Benchmark for CsAg7S4 (P4/n)

Volume. Calculations give 22.16 Å³/atom with r2SCAN meta-GGA. Measurements give 21.90 Å³/atom (296 K, diffraction) and 21.84 Å³/atom (diffraction).